Within DFT-HSE06, ZnIn$_{2}$Se$_{4}$ (zinc indium selenide) (#111) (-1% (001) biaxial strain) is found to have a calculated E$_{g}$^dir of 1.856 eV, a strain energy of 0.936 meV atom⁻¹ and a mean in-plane stress σ$_{∥}$ (positive = tensile) of -0.557 GPa. Measurements on unstrained ZnIn2Se4 (phase not stated) find a smallest direct gap of 2.0 eV. Ag$_{2}$CdSiTe$_{4}$ (#121) was studied in DFT-HSE06, where its calculated E$_{g}$^dir equals 1.077 eV. Within DFT-HSE06, ordered Zn$_{0.75}$Cd$_{0.25}$S (#215) is found to have a calculated E$_{g}$^dir of 2.959 eV. When Zn0.75Cd0.25S (alloy, P63mc) is measured, the band gap is 3.2 eV (film, optical absorption). NaCl-type barium monotelluride (+3% (110) biaxial strain) was studied in HSE06@PBE, where its calculated E$_{g}$^dir equals 2.494 eV. zinc blende indium(III) antimonide (under an applied pressure of 1 GPa) was studied in DFT-r2SCAN, where its calculated E$_{g}$^dir equals 0.153 eV. Experimentally, InSb (F-43m) at ambient pressure has a band gap of 0.17 eV (298 K). Within DFT-HSE06, CsGaSbH (#156) is found to have a calculated E$_{g}$^dir of 1.247 eV. PCl$_{3}$ (phosphorus(III) chloride) (#173) (under an applied pressure of 1 GPa) was studied in HSE06+D3, where its calculated E$_{g}$^dir equals 5.172 eV. Within HSEsol, LiGaCl4 (I-4) is found to have a calculated E$_{g}$^dir of 6.400 eV. Within DFT-HSE06, Na$_{2}$Ga$_{2}$O$_{2}$SSe (#6) (-1% (001) biaxial strain) is found to have a calculated E$_{g}$^dir of 3.574 eV. Within optB88-vdW, zircon-type scandium orthovanadate (#141) is found to have a calculated E$_{g}$^dir of 2.514 eV. In the lab, it shows an optical gap of 3.49 eV (77 K, lowest band of the luminescence excitation spectrum). Within mTASK, K2Mg2Si2O7 (P-31m) is found to have a calculated E$_{g}$^dir of 8.654 eV. Within CAM-B3LYP, cubic indium(III) phosphide (#216) (-2.25% biaxial strain in (110), no Poisson relaxation) is found to have a calculated E$_{g}$^dir of 4.014 eV. When unstrained InP (F-43m) is measured, the band gap is 1.3 eV (300 K). Within r2SCAN+D3(BJ)-ATM, Rh2O3(II)-type indium sesquioxide (+4.5% (001) biaxial strain) is found to have a calculated E$_{g}$^dir of 1.107 eV. Measurements on unstrained In2O3 (bixbyite, Ia-3) find a band gap of 2.93 eV. Within GW (G0W0 from PBEsol), TiSi$_{2}$C$_{3}$ (#156) (under an applied pressure of 10 GPa) is found to have a calculated E$_{g}$^dir of 1.849 eV. Within WC, Ba2MgS2Br2 (I4/mmm) (+1% biaxial strain in the (100) plane) is found to have a calculated E$_{g}$^dir of 2.682 eV. Within DFT-HSE06, ordered Ga$_{0.5}$Al$_{0.5}$BP$_{2}$ (#38) (same cell size and shape as GaAlB$_{2}$As$_{4}$) is found to have a calculated E$_{g}$^dir of 1.725 eV. Within DSH, scheelite-type lead(II) tungstate (#88) (initially C2/c) is found to have a calculated E$_{g}$^dir of 5.376 eV. In experiments on it, the band gap is 3.9 eV (scheelite). SbSBr (antimony sulfide bromide) (#12) (under an applied pressure of 2 GPa) was studied in r2SCAN+rVV10, where its calculated E$_{g}$^dir equals 1.758 eV. Experiment gives SbSBr (SbSI type, Pnma) at ambient pressure a band gap of 2.22 eV. Within DFT-PBEsol, LiBa$_{4}$CuC$_{2}$O$_{10}$ (#121) ([100] axis strained uniaxially by +1.5%) is found to have a calculated E$_{g}$^dir of 1.578 eV. Ga$_{2}$Al$_{2}$BAs$_{5}$ (#160) (+1.5% biaxial strain in (10$\bar{1}$0), no Poisson relaxation) was studied in MGGAC, where its calculated E$_{g}$^dir equals 0.883 eV. Within SCAN0, SrPbSeO$_{6}$ (#149) is found to have a calculated E$_{g}$^dir of 4.101 eV. ordered AlP$_{0.8}$Sb$_{0.2}$ (#119) was studied in GW (G0W0 from r2SCAN), where its calculated E$_{g}$^dir equals 1.758 eV. In2Ga3P4Sb (R3m) was studied in DFT-HSE06, where its calculated E$_{g}$^dir equals 0.304 eV. Al2BiSbO8 (Cmmm) was studied in DFT (LDA), where its calculated E$_{g}$^dir equals 0.808 eV. Within DFT-HSE06, Rb$_{2}$CaMgSb$_{2}$ (#115) is found to have a calculated E$_{g}$^dir of 1.823 eV. LaH2I (R-3m) was studied in HSE06+D3(BJ), where its calculated E$_{g}$^dir equals 3.456 eV. Si$_{3}$Ge$_{2}$Sn (#156) (under uniaxial strain of -2.4% in the [0001] direction, other dimensions fixed) was studied in DFT-HSE06, where its calculated E$_{g}$^dir equals 0.555 eV, its strain energy equals 7.301 meV atom⁻¹ and its uniaxial normal stress (compression negative) equals -4.325 GPa. Within PBEsol0, NiWF6 (R-3) is found to have a calculated E$_{g}$^dir of 2.793 eV and a maximum spin magnetic moment on a single atom of 1.777 μ_B. Within DFT-HSE06, InAl3Ga2N6 (Cm) (+3% biaxial strain in the (001) plane, other dimensions held) is found to have a calculated E$_{g}$^dir of 3.213 eV. Sr$_{2}$Li$_{2}$HfSe$_{5}$ (#12) (-1.5% biaxial strain in (001), no Poisson relaxation) was studied in DFT-HSE06, where its calculated E$_{g}$^dir equals 1.814 eV, its strain energy equals 4.095 meV atom⁻¹ and its mean in-plane stress σ$_{∥}$ (positive = tensile) equals -1.848 GPa. ordered Mg$_{0.25}$Zn$_{0.75}$O (#65) was studied in RS-DDH, where its calculated E$_{g}$^dir equals 3.486 eV. In experiments on Mg0.25Zn0.75O (alloy, P63mc), the band gap is 3.83 eV (film, optical absorption). Within DD-r2SCANH, BiNbO$_{4}$ (bismuth orthoniobate) (#5) is found to have a calculated E$_{g}$^dir of 5.213 eV and a median photon energy hν for optical transitions of 8.379 eV. In experiments on BiNbO4 (P-1), the band gap is 3.36 eV (powder, diffuse reflectance).